{"formula": "AlScN2", "sg": "Pmm2", "xc": "HSE06", "theoretical minimum direct energy gap [eV]": 1.968}
{"formula": "MgO2 (magnesium peroxide)", "sg": "Pa-3", "xc": "DD-r2SCANH", "theoretical minimum direct energy gap [eV]": 9.119, "experimental value": "MgO2 (Pa-3): optical gap 4.41 eV (nanostructure, UV-Vis absorption)"}